| Crystal | Space group | System | experiment | Functional | Remark | Result |
|---|---|---|---|---|---|---|
| thorium(IV) nitride | No. 166 | P on the N site (3-fold site), 6.25% P doping | - | HSE06 hybrid DFT | - | lattice parameter a 3.893 angstrom; unit cell dimension c 27.93 angstrom; average bond length at the dopant site (3 nearest neighbors) 2.820 angstrom; per-atom volume change ΔV/V<sub>0</sub> 3.918 % |
| CsCeCdSe<sub>3</sub> | No. 63 | I on the Se site (4-fold site), 1/18 substitution | - | DFT (PBEsol) | - | lattice parameter a 4.376 angstrom; length of lattice vector b 16.00 angstrom; unit cell dimension c 11.38 angstrom; average bond length at the dopant site (4 nearest neighbors) 3.144 angstrom; per-atom volume change ΔV/V<sub>0</sub> 2.827 % |
| stishovite (silicon dioxide) | - | Au on the Si site, 1/16 substitution | - | r2SCAN meta-GGA | - | lattice parameter a 4.238 angstrom; unit cell dimension c 2.697 angstrom; average bond length at the dopant site (6 nearest neighbors) 1.990 angstrom; per-atom volume change ΔV/V<sub>0</sub> 3.639 % |
| cadmium diarsenide | No. 33 | - | - | r2SCAN meta-GGA | - | lattice parameter a 10.36 angstrom; length of lattice vector b 5.703 angstrom; unit cell dimension c 5.578 angstrom |
| Sr5CaO6 | C2/m | Y substituting for Sr (site 2 of 3), 5% Y | - | r2SCAN meta-GGA | - | lattice parameter a 6.230 angstrom; length of lattice vector b 10.79 angstrom; unit cell dimension c 6.217 angstrom; average bond length at the dopant site (6 nearest neighbors) 2.352 angstrom; per-atom volume change ΔV/V<sub>0</sub> -1.039 % |
| HfFeIr<sub>2</sub>Ni<sub>2</sub>Ga<sub>2</sub> | No. 115 | - | - | DFT (PBEsol) | - | lattice parameter a 3.962 angstrom; unit cell dimension c 6.844 angstrom; crystallographic density D<sub>x</sub> 13.53 g cm⁻³; average nearest-neighbour interatomic distance 2.566 angstrom; mean Ni–neighbor distance (13 nearest neighbors) 2.719 angstrom |
| TiNb<sub>2</sub>Ge<sub>2</sub> | No. 127 | - | - | r2SCAN meta-GGA | - | lattice parameter a 6.782 angstrom; unit cell dimension c 3.566 angstrom |
| MgCu<sub>2</sub>O<sub>4</sub> | No. 74 | - | - | r2SCAN meta-GGA | doubtful | lattice parameter a 5.773 angstrom; length of lattice vector b 5.823 angstrom; unit cell dimension c 8.334 angstrom |
| A15 V3Sn | Pm-3n | Mo substituting for Sn, 1 in 8 | - | r2SCAN meta-GGA | - | lattice parameter a 4.919 angstrom; average bond length at the dopant site (12 nearest neighbors) 2.693 angstrom; per-atom volume change ΔV/V<sub>0</sub> -0.954 % |
| CdScBi | No. 129 | - | - | r2SCAN meta-GGA | - | lattice parameter a 4.797 angstrom; unit cell dimension c 6.914 angstrom; crystallographic density D<sub>x</sub> 7.646 g cm⁻³; average nearest-neighbour interatomic distance 3.010 angstrom; mean Sc–neighbor distance (12 nearest neighbors) 3.199 angstrom |
| Fe<sub>10</sub>Si | No. 12 | - | - | r2SCAN meta-GGA | - | lattice parameter a 11.75 angstrom; length of lattice vector b 4.026 angstrom; unit cell dimension c 6.204 angstrom; crystallographic density D<sub>x</sub> 7.670 g cm⁻³; average nearest-neighbour interatomic distance 2.448 angstrom; lattice angle β of the conventional cell 120.1 deg |
| Pd<sub>3</sub>Au<sub>4</sub>AgSn<sub>8</sub> | No. 164 | - | - | r2SCAN meta-GGA | - | lattice parameter a 4.219 angstrom; unit cell dimension c 22.54 angstrom |
| CuO | P42/mmc | - | CuO (tenorite, C2/c): density 6.509 g/cm³ (299 K, X-ray density) | r2SCAN meta-GGA | - | lattice parameter a 2.894 angstrom; unit cell dimension c 5.125 angstrom; crystallographic density D<sub>x</sub> 6.154 g cm⁻³; average nearest-neighbour interatomic distance 1.933 angstrom; mean Cu–neighbor distance (4 nearest neighbors) 1.933 angstrom |
| Ti<sub>6</sub>NbMoC<sub>4</sub> | No. 160 | - | - | r2SCAN meta-GGA | - | lattice parameter a 6.079 angstrom; unit cell dimension c 14.78 angstrom |
| Y2NiP | Amm2 | - | - | r2SCAN meta-GGA | - | lattice parameter a 3.980 angstrom; length of lattice vector b 3.905 angstrom; unit cell dimension c 10.45 angstrom; crystallographic density D<sub>x</sub> 5.469 g cm⁻³; average nearest-neighbour interatomic distance 2.679 angstrom; minimum interatomic distance 2.480 angstrom |
| scrutinyite (lead(IV) oxide) | - | - | a = 4.947, b = 5.951, c = 5.497 Å (diffraction, on the paper's own axes) | r2SCAN meta-GGA | - | lattice parameter a 5.046 angstrom; length of lattice vector b 5.948 angstrom; unit cell dimension c 5.482 angstrom |
| θ-Al2Cu | I4/mcm | Na substituting for Al, 6.25% Na | - | r2SCAN meta-GGA | - | lattice parameter a 6.007 angstrom; unit cell dimension c 4.916 angstrom; average bond length at the dopant site (15 nearest neighbors) 3.016 angstrom; per-atom volume change ΔV/V<sub>0</sub> 2.681 % |
| Ti2Rh | I4/mmm | In substituting for Rh, 5.56% In | - | r2SCAN meta-GGA | - | lattice parameter a 3.061 angstrom; unit cell dimension c 9.841 angstrom; average bond length at the dopant site (8 nearest neighbors) 2.766 angstrom; per-atom volume change ΔV/V<sub>0</sub> 1.105 % |
| Sr<sub>2</sub>MgIn<sub>2</sub> | No. 127 | - | - | r2SCAN meta-GGA | - | lattice parameter a 8.009 angstrom; unit cell dimension c 5.210 angstrom; crystallographic density D<sub>x</sub> 4.265 g cm⁻³; average nearest-neighbour interatomic distance 3.198 angstrom; minimum interatomic distance 2.991 angstrom |
| HgO | P3221 | Ge substituting for O, 1 in 12 | - | HSE06+D3 | - | lattice parameter a 3.685 angstrom; unit cell dimension c 8.958 angstrom; average bond length at the dopant site (2 nearest neighbors) 2.476 angstrom; per-atom volume change ΔV/V<sub>0</sub> 6.425 % |
| 1T-platinum(IV) sulfide | No. 164 | Ta on the Pt site, 1/9 substitution | - | r²SCAN+rVV10 | - | lattice parameter a 3.533 angstrom; unit cell dimension c 5.357 angstrom; average bond length at the dopant site (6 nearest neighbors) 2.485 angstrom; per-atom volume change ΔV/V<sub>0</sub> 3.048 % |
| L12 Ni<sub>3</sub>Ge | - | Bi on the Ge site, 1/8 substitution | - | r2SCAN meta-GGA | - | lattice parameter a 3.566 angstrom; average bond length at the dopant site (12 nearest neighbors) 2.610 angstrom; per-atom volume change ΔV/V<sub>0</sub> 2.885 % |
| HfTiFe2Ir2Ga2 | P-4m2 | - | - | DFT (PBEsol) | - | lattice parameter a 4.255 angstrom; unit cell dimension c 6.042 angstrom |
| ordered Cd<sub>0.125</sub>Hg<sub>0.375</sub>Zn<sub>0.5</sub>S | No. 156 | - | - | r2SCAN meta-GGA | - | lattice parameter a 3.972 angstrom; unit cell dimension c 26.42 angstrom |
| ScTi<sub>3</sub>Fe<sub>8</sub> | No. 160 | - | - | r2SCAN meta-GGA | doubtful | lattice parameter a 4.870 angstrom; unit cell dimension c 23.86 angstrom |
| MgSc<sub>2</sub>Au<sub>4</sub>Al | No. 166 | - | - | r2SCAN meta-GGA | - | lattice parameter a 4.670 angstrom; unit cell dimension c 22.82 angstrom |
| La8Sn5P | I-4 | - | - | r2SCAN meta-GGA | - | lattice parameter a 9.690 angstrom; unit cell dimension c 9.766 angstrom |
| NbW<sub>3</sub>Se<sub>5</sub>Te<sub>3</sub> | No. 1 | - | - | r²SCAN+rVV10 | - | lattice parameter a 3.430 angstrom; length of lattice vector b 5.942 angstrom; unit cell dimension c 13.87 angstrom |
| Y<sub>2</sub>AuCuSi<sub>2</sub> | No. 187 | Pt on the Cu site, 1/4 substitution | - | r2SCAN meta-GGA | - | lattice parameter a 4.196 angstrom; unit cell dimension c 7.814 angstrom; average bond length at the dopant site (3 nearest neighbors) 2.472 angstrom; per-atom volume change ΔV/V<sub>0</sub> 0.415 % |
| Co<sub>2</sub>PdNi<sub>5</sub> | No. 160 | Pt on the Ni site (site 2 of 5), 20% Pt doping | - | r2SCAN meta-GGA | - | lattice parameter a 2.597 angstrom; unit cell dimension c 49.34 angstrom; average bond length at the dopant site (12 nearest neighbors) 2.626 angstrom; per-atom volume change ΔV/V<sub>0</sub> 6.737 % |
| BaMgCuAs<sub>2</sub> | No. 119 | Li on the Mg site, 1/5 substitution | - | r2SCAN meta-GGA | - | lattice parameter a 4.261 angstrom; unit cell dimension c 12.48 angstrom; average bond length at the dopant site (4 nearest neighbors) 2.495 angstrom; per-atom volume change ΔV/V<sub>0</sub> -1.781 % |
| ordered In<sub>0.4</sub>Ga<sub>0.6</sub>P<sub>0.4</sub>Sb<sub>0.6</sub> | No. 8 | Mg on the In site (next to 2 P and 2 Sb), 1/6 substitution | - | r2SCAN meta-GGA | - | lattice parameter a 14.10 angstrom; length of lattice vector b 4.205 angstrom; unit cell dimension c 10.41 angstrom; average bond length at the dopant site (4 nearest neighbors) 2.662 angstrom; per-atom volume change ΔV/V<sub>0</sub> -0.608 % |